PBE run on BaSnHf2O6 [P4/mmm] finished: crystallographic density D_x = 8.056 g/cc, mean nearest-neighbour distance = 2.256 Å, cell parameter a = 4.182 Å, c = 8.358 Å, avg. NN distance at the Sn site (12 neighbors) = 2.947 Å
r²SCAN+rVV10 run on Ni3Fe2 [R-3m, no. 166], (0001) in-plane biaxial strain of +1.5% finished: calculated energy gap = 0.00 eV
r2SCAN run on Zn2SnGeO6 [R3] (remark: doubtful: it includes the strain energy of another functional's geometry) finished: formation energy per atom = -1.70 eV atom⁻¹
r2SCAN run on C15 V2Hf finished: cell parameter a = 7.291 Å, crystallographic density D_x = 9.611 g/cc, mean nearest-neighbour distance = 2.726 Å; vs lab value: a = 7.4 Å (C15 Laves, 298 K), density 9.3 g/cm³ (Laves C15)
PBEsol run on La2NiAlO6 [P4/mmm] finished: crystallographic density D_x = 7.080 g/cc, mean nearest-neighbour distance = 2.036 Å, cell parameter a = 3.789 Å, c = 7.507 Å, avg. NN distance at the Ni site (6 neighbors) = 1.887 Å
PET-OMat-S+D3(BJ) (machine-learned potential) run on ordered In0.5Ga0.5As [P3m1, no. 156], (11-20) in-plane biaxial strain of +1.5% finished: lowest optical-branch frequency at the BZ center (negative for an imaginary mode) = 41.98 cm⁻¹
PET-OMat-S (machine-learned potential) run on Ni6PtFe [P4/mmm, no. 123] finished: shear modulus (VRH average) = 89.15 GPa, Hill-averaged Young's modulus = 231.8 GPa, elastic stiffness constant C11 = 264.7 GPa, elastic stiffness constant C12 = 158.2 GPa, elastic stiffness constant C13 = 155.5 GPa, elastic stiffness constant C33 = 269.7 GPa
r2SCAN run on MgSiAs2O8 [Amm2], +1% uniaxial strain along [010] finished: cell parameter a = 5.790 Å, unit cell dimension b = 6.459 Å, c = 7.207 Å, crystallographic density D_x = 4.069 g/cc, mean nearest-neighbour distance = 1.716 Å, shortest Si–neighbor distance in the first coordination shell = 1.789 Å
MACE-MPA-0 (machine-learned potential) run on tungsten diphosphide [P63/mmc, no. 194] finished: volume per atom = 16.3 A^3/atom; vs lab value: WP2 (Cmc21): volume 14.64 Å³/atom (diffraction)
LDA run on CuNi [C2/m, no. 12], uniaxial strain ∥ [010]: +2.4% finished: largest Ni–ligand distance in the first coordination shell = 2.513 Å, mean strain normal to the load axis = -0.808 %
PBE run on MoNaO2 [R-3m, no. 166] finished: DOS near E_F (about ±0.2 eV) = 0.289 states/eV per atom, avg. Fermi velocity v_F = 6.200 10⁵ m/s
HSEsol run on InAg7O4 [P2/m] finished: calculated direct band gap = 1.780 eV